Within PBEsol, Ru<sub>2</sub>NiCuAl<sub>2</sub> (P4mm) (+1% strain along the [100] axis, no transverse cell relaxation) is found to have a DOS within ~0.4 eV of E<sub>F</sub> of 0.861 states/eV per atom, an E<sub>strained</sub> − E<sub>unstrained</sub> of 0.994 meV per atom and a σ (uniaxial, tension positive) of 2.611 GPa.
Within HSE06, Ni<sub>5</sub>Al<sub>3</sub> (P3m1) (FM) is found to have a DOS within ~0.4 eV of E<sub>F</sub> of 0.354 states/eV per atom, a spin polarisation in the vicinity of the Fermi level of -20.81 % and a largest local spin magnetic moment μ<sub>spin</sub> of 1.069 Bohr magnetons.
BaCrF<sub>6</sub> (R-3m) (NM calculation) was studied in r2SCAN, where its DOS within ~0.4 eV of E<sub>F</sub> equals 1.036 states/eV per atom and its energy relative to the FM-initialized state equals 1554 meV per Cr atom.
Within vdW-DF2, C<sub>4</sub>H<sub>6</sub>Te<sub>4</sub> (P2<sub>1</sub>/c) is found to have a DOS within ~0.4 eV of E<sub>F</sub> of 0.170 states/eV per atom.
Within r2SCAN, Ti<sub>2</sub>TaMoC<sub>3</sub> (P-1) (biaxially strained by +1% in the (010) plane, cell otherwise fixed) is found to have a DOS within ~0.4 eV of E<sub>F</sub> of 0.424 states/eV per atom, an E<sub>strained</sub> − E<sub>unstrained</sub> of 3.968 meV per atom and an average in-plane stress (tensile positive) of 5.244 GPa.
Within HSE12s, Co<sub>5</sub>Al<sub>6</sub> (Immm) (uniaxial [100] strain of -0.8%) is found to have a DOS within ~0.4 eV of E<sub>F</sub> of 0.244 states/eV per atom, an E<sub>strained</sub> − E<sub>unstrained</sub> of 0.817 meV per atom and a σ (uniaxial, tension positive) of -2.774 GPa.
Hf3TiSe8 (R-3m) (at 1.5 GPa) was studied in vdW-DF2, where its DOS within ~0.4 eV of E<sub>F</sub> equals 0.195 states/eV per atom.
Within BLYP, UPdAs<sub>2</sub> (P4/nmm) is found to have a DOS within ~0.4 eV of E<sub>F</sub> of 1.355 states/eV per atom and a largest local spin magnetic moment μ<sub>spin</sub> of 1.455 Bohr magnetons. As measured, UPdAs2 (P4/nmm) has an ordered moment of 1.69 μB (for U, at 8.7 K, by neutron diffraction).
Within r²SCAN-L, Rh2O3(II)-type iron(III) oxide (Pbcn) is found to have a DOS within ~0.4 eV of E<sub>F</sub> of 0.800 states/eV per atom, a spin polarisation in the vicinity of the Fermi level of -10.93 % and a largest local spin magnetic moment μ<sub>spin</sub> of 3.973 Bohr magnetons. As measured, Fe2O3 (R-3c) has an ordered moment of 4.6 μB (for Fe).
Within LDA, Nb2SSeTe2 (P3m1) (+1% biaxial strain in the (0001) plane, other dimensions held) is found to have a DOS within ~0.4 eV of E<sub>F</sub> of 0.768 states/eV per atom.
Ti<sub>2</sub>W<sub>10</sub>Al<sub>3</sub>Cu (Fmm2) ((001) biaxial strain, ε = +4.5%) was studied in vdW-DF-C09, where its DOS within ~0.4 eV of E<sub>F</sub> equals 0.803 states/eV per atom.
BeCu2PbSe4 (Aem2) was studied in r2SCAN, where its DOS within ~0.4 eV of E<sub>F</sub> equals 0.352 states/eV per atom and its total energy with respect to the I-42m-ordered phase equals 11.84 meV per atom.